HSEsol predicts that Cd4Hg2SSe5 (P3m1) has a calculated largest spacing between adjacent energy levels near the Fermi level of 0.671 eV and a calculated gap between the highest occupied and lowest unoccupied levels of 0.671 eV.
PBE+D3(BJ) gives the point defect V_Zn^× (site 4 of 6) in ordered ZnS0.5Se0.5 (P3m1) (48-atom cell) a calculated largest spacing between adjacent energy levels near the Fermi level of 1.583 eV and a calculated gap between the highest occupied and lowest unoccupied levels of 0.000 eV.
PBEsol+D3(BJ) predicts that the point defect V_O^× (next to 3 Mg and 3 Zn) in Mg2ZnO3 (P2_1/m) (24-atom cell) has a calculated largest spacing between adjacent energy levels near the Fermi level of 2.229 eV and a calculated gap between the highest occupied and lowest unoccupied levels of 2.229 eV.
GGA-PBEsol predicts that the point defect Ta_W in a sheet of WMoS3Te (16.7% Ta) has a calculated largest spacing between adjacent energy levels near the Fermi level of 1.546 eV and a calculated gap between the highest occupied and lowest unoccupied levels of 0.000 eV.
GGA-PBE gives the point defect N_O (site 3 of 3) in Ta2O5 (Cmmm) (10% N) a calculated largest spacing between adjacent energy levels near the Fermi level of 1.124 eV and a calculated gap between the highest occupied and lowest unoccupied levels of 0.932 eV. As measured, undoped Ta2O5 (phase not stated) has a band gap of 4.2 eV (300 K).
PBE0 predicts that the point defect N_C (site 6 of 6) in TiSi5C6 (P3m1) (16.7% N) (remark: doubtful: the moment doesn't fit the electron count, so bands are partly filled on this k-mesh) has a calculated largest spacing between adjacent energy levels near the Fermi level of 0.453 eV, a calculated gap between the highest occupied and lowest unoccupied levels of 0.000 eV, a total magnetic moment per cell of 0.611 μ_B and a maximum spin magnetic moment on a single atom of 0.388 μ_B.
PBE+D3(BJ) predicts that rhombohedral Al4C3 (R-3m) has a calculated largest spacing between adjacent energy levels near the Fermi level of 1.326 eV and a calculated gap between the highest occupied and lowest unoccupied levels of 1.326 eV. Experiment gives it a band gap of 3.0 eV (approximate value).
HSE06@PBE gives a two-dimensional structure of Bi3SbS3Te3 a calculated largest spacing between adjacent energy levels near the Fermi level of 1.284 eV and a calculated gap between the highest occupied and lowest unoccupied levels of 1.284 eV.
GGA-PBE gives CaF2 (Pnma) a calculated largest spacing between adjacent energy levels near the Fermi level of 7.904 eV and a calculated gap between the highest occupied and lowest unoccupied levels of 7.904 eV. When CaF2 (Fm-3m) is measured, the band gap is 12.0 eV.
GGA-PBEsol gives Ag substituting for Ge in α-PbO2-type GeO2 (Pbcn) (12.5% Ag) a calculated largest spacing between adjacent energy levels near the Fermi level of 0.671 eV and a calculated gap between the highest occupied and lowest unoccupied levels of 0.000 eV. In the lab, undoped GeO2 (rutile, P42/mnm) shows a band gap of 4.68 eV.
GGA-PBEsol predicts that Sn substituting for Si in Zn2SiO4 (I-42d) (1 in 4) has a calculated largest spacing between adjacent energy levels near the Fermi level of 2.047 eV and a calculated gap between the highest occupied and lowest unoccupied levels of 2.047 eV. Experiment gives undoped Zn2SiO4 (willemite, R-3) a band gap of 5.4 eV.
RPBE gives Li3LaPSb (P3m1) a calculated largest spacing between adjacent energy levels near the Fermi level of 0.389 eV and a calculated gap between the highest occupied and lowest unoccupied levels of 0.389 eV.
GGA-PBE predicts that the point defect V_Sn^× (next to 3 S and 3 Te) in Sn3STe2 (P-3m1) (24-atom cell) has a calculated largest spacing between adjacent energy levels near the Fermi level of 0.275 eV and a calculated gap between the highest occupied and lowest unoccupied levels of 0.000 eV.
GGA-PBEsol gives the point defect V_S^× in chalcopyrite CuAlS2 (I-42d) (32-atom cell) a calculated largest spacing between adjacent energy levels near the Fermi level of 1.827 eV and a calculated gap between the highest occupied and lowest unoccupied levels of 1.827 eV. Measurements on undoped CuAlS2 (chalcopyrite, I-42d) find a band gap of 3.5 eV (298 K).
DFT-LDA gives the point defect Nb_Hf (4-fold site) in Hf2IrAgSn2 (R3m) (1 in 8) a calculated largest spacing between adjacent energy levels near the Fermi level of 0.744 eV and a calculated gap between the highest occupied and lowest unoccupied levels of 0.000 eV.
BLYP predicts that the point defect V_Mn^× in 4H-BaMnO3 (40-atom cell) (remark: not the ground state) has a calculated largest spacing between adjacent energy levels near the Fermi level of 0.502 eV and a calculated gap between the highest occupied and lowest unoccupied levels of 0.000 eV.
HSE06@PBE predicts that Li2NbBiO6 (R-3) has a calculated largest spacing between adjacent energy levels near the Fermi level of 2.872 eV and a calculated gap between the highest occupied and lowest unoccupied levels of 2.872 eV.
LAK gives hexagonal La2O3 a calculated largest spacing between adjacent energy levels near the Fermi level of 4.321 eV and a calculated gap between the highest occupied and lowest unoccupied levels of 4.321 eV. As measured, it has a band gap of 6.0 eV (approximate).
PBE+D3(BJ) predicts that a neutral Ga-on-B antisite in Ga3AlB2P6 (Cm) (36-atom cell) has a calculated largest spacing between adjacent energy levels near the Fermi level of 0.958 eV and a calculated gap between the highest occupied and lowest unoccupied levels of 0.958 eV.
GGA-PBEsol predicts that the point defect V_Mg^× in ordered Mg0.25Zn0.75O (Pmm2) (under -1% of biaxial strain in the (001) plane, 32-atom cell) (remark: doubtful: the moment doesn't fit the electron count, so bands are partly filled on this k-mesh) has a calculated largest spacing between adjacent energy levels near the Fermi level of 1.257 eV and a calculated gap between the highest occupied and lowest unoccupied levels of 0.000 eV. In the lab, Mg0.25Zn0.75O (alloy, P63mc) shows a band gap of 3.83 eV (film, optical absorption).
PBE+D3(BJ) gives As2Se3 (C2/m) a calculated largest spacing between adjacent energy levels near the Fermi level of 0.523 eV and a calculated gap between the highest occupied and lowest unoccupied levels of 0.523 eV. As measured, As2Se3 (amorphous) has an optical gap of 1.76 eV (300 K, liquid quenched).
GGA-PBEsol gives V substituting for Ti in rhombohedral BaTiO3 (R3m) (under -3% of biaxial strain in the (0001) plane, 1 in 7) a calculated largest spacing between adjacent energy levels near the Fermi level of 1.479 eV and a calculated gap between the highest occupied and lowest unoccupied levels of 0.000 eV. In experiments on undoped BaTiO3 (tetragonal, P4mm), the band gap is 3.3 eV.
HSEsol gives the point defect V_Se^× in Na2SeO4 (Fddd) (28-atom cell) a calculated largest spacing between adjacent energy levels near the Fermi level of 3.231 eV, a calculated gap between the highest occupied and lowest unoccupied levels of 3.231 eV, a total magnetic moment per cell of 6 μ_B and a maximum spin magnetic moment on a single atom of 1.296 μ_B.
HSE06@PBE gives a neutral In-on-Ga antisite in InGaAlAs3 (P3m1) (24-atom cell) a calculated largest spacing between adjacent energy levels near the Fermi level of 0.812 eV and a calculated gap between the highest occupied and lowest unoccupied levels of 0.812 eV.